Computed values

compound; symmetry; case; method; remark; result; experiment
In7Te; Fm-3m; +1.5% uniaxial strain along [110], other dimensions held; r2SCAN+SOC; doubtful: the k-mesh, or the interpolation on it, may be too coarse; average DOS within approximately ±0.2 eV of the Fermi level 0.359 states/eV per atom; -
Pt2VS6; C2/m; same cell size and shape as Pt2TaS6; LDA; -; magnetic moment per atom 0.11 μB/atom; -
K2Sn4SeS7; P1; under biaxial strain of +2% in the (010) plane; HSE06; -; average volume per atom 31.9 Å³ per atom; -
rock-salt YN; Fm-3m; -; PBEsol; -; average volume per atom 14.3 Å³ per atom; volume 14.50 Å³/atom (diffraction)
Al4AsSb3; R3m; -; HSE06; -; theoretical minimum direct band gap 1.078 eV; -
NaZnP; P-6m2; -; r2SCAN0+SOC; -; theoretical minimum direct band gap 2.558 eV; -
AgZnGaS3; Cm; under biaxial strain of -2% in the (001) plane; HLE17; -; theoretical minimum direct band gap 1.761 eV; -
La3Ni2S6; I4/mmm; -; PET-MAD-S 1.6 (machine-learned potential); -; lowest zone-center optical phonon frequency (negative if imaginary) 45.99 1/cm; -
Nb4CN3; Cmmm; -; PET-MAD-S 1.6 (machine-learned potential); -; average volume per atom 11.0 Å³ per atom; -
CuAu3Ag2In4Sn2; Pmm2; -; r2SCAN+SOC; doubtful: it includes the strain energy of another functional's geometry; formation energy per atom -0.12 eV/atom; -
monoclinic NaNiO2; -; -; HSE03; -; magnetic moment per atom 0.25 μB/atom; -
In3Ga5Se5S3; P3m1; -; r2SCAN+D3(BJ); -; direction-averaged hole mass m_h (harmonic mean) 0.384 m_e; -
Si; C2/m; under biaxial strain of +1.2% in the (010) plane; Stillinger-Weber (force field); without LO-TO splitting; highest-frequency Γ mode without LO–TO splitting 587 1/cm; unstrained Si (Fd-3m): highest zone-centre phonon 520 cm⁻¹ (Raman scattering)
NpMn2; Fd-3m; -; PBEsol; doubtful; formation energy per atom 0.16 eV/atom; -
BaPt2P; I4_1/amd; -; r2SCAN; -; average DOS within approximately ±0.2 eV of the Fermi level 0.310 states/eV per atom; -
ScMn2; Fd-3m; -; MACE-MPA-0 (machine-learned potential); -; "arithmetic mean of the Voigt and Reuss shear moduli 43.15 GPa; aggregate Young's modulus Y (VRH) 117.7 GPa; elastic stiffness coefficient c11 195.7 GPa; elastic stiffness coefficient c12 118.5 GPa; elastic stiffness coefficient c44 46.49 GPa; ν (Hill average) 0.364"; -
NaCrS2; P-3m1; same cell size and shape as NaCrSe2; LDA; -; "largest local magnetic moment (spin contribution) 2.748 μ_B; magnetocrystalline anisotropy per atom (positive favours an easy axis over an easy plane) 0.016 meV per atom; magnetocrystalline anisotropy energy density (positive for an easy axis) 0.128 MJ/m³; orbital magnetic moment of the most magnetic element -0.032 μ_B"; unstrained NaCrS2 (O3-type layered, rhombohedral, R-3m): ordered moment 3 μB (for Cr, quoted experimental value)
Ti3PtAu2; P4/mmm; -; HSE06; -; formation energy per atom -0.54 eV/atom; -
Ta2VSnSe8; P3m1; -3% uniaxial deformation along [11-20]; r2SCAN+rVV10; -; ⟨ε_⊥⟩ 0.797 %; -
Pt7Ag; Fm-3m; -; LDA; doubtful: it includes the strain energy of another functional's geometry; formation energy per atom 0.01 eV/atom; -
MgHg4Zn2Se7; Imm2; -; SevenNet-l3i5+D3(BJ) (machine-learned potential); -; average volume per atom 27.0 Å³ per atom; -
SnGePb4; Cm; -3% uniaxial deformation along [010]; PBEsol; -; average volume per atom 36.4 Å³ per atom; -
Al3SbO7; R3m; -; PBEsol; -; electron effective mass m* 0.47 m_e; -
L12 PdCu3; Pm-3m; -1% uniaxial strain along [001]; PBEsol; -; average volume per atom 12.2 Å³ per atom; unstrained PdCu3 (Pm-3m): volume 12.56 Å³/atom (diffraction)
MnCoPtNi; Pmmm; -; TPSS; -; "average DOS within approximately ±0.2 eV of the Fermi level 1.218 states/eV per atom; spin polarization around the Fermi energy 8.01 %; largest local magnetic moment (spin contribution) 3.184 μ_B"; -
Mg3YTe4; Cmmm; under biaxial strain of +3% in the (001) plane; r2SCAN; -; "lattice constant a 8.919 Å; cell parameter along the b axis 12.50 Å; cell length c 4.125 Å; density ρ 4.855 g/cm^3; mean NN distance 3.021 Å; minimum distance from Te to its nearest neighbors 2.972 Å"; -
Co2NiCu; P2_1/m; -; PBEsol+DMFT; -; "maximum PM-phase persistent d-shell moment 0.983 μ_B; max. d-shell μ_inst 1.636 μ_B; quasiparticle mass renormalization 2.414"; -
GaBSi4Sb2; I-4; -; PET-MAD-S 1.6 (machine-learned potential); -; average volume per atom 21.2 Å³ per atom; -
Y6As2SbBi3; C2/m; -4.5% uniaxial deformation along [100]; PBEsol; -; average volume per atom 26.9 Å³ per atom; -
Ta2S5; C2/c; -; HSE06; -; theoretical minimum direct band gap 1.171 eV; -
VGa2O4; Imma; -; HSE06; -; largest local magnetic moment (spin contribution) 2.637 μ_B; -
Ti3NbMn4; Pmmm; -; HSE06; doubtful: it includes the strain energy of another functional's geometry; energy relative to the Fmmm ordering 3.216 meV per atom; -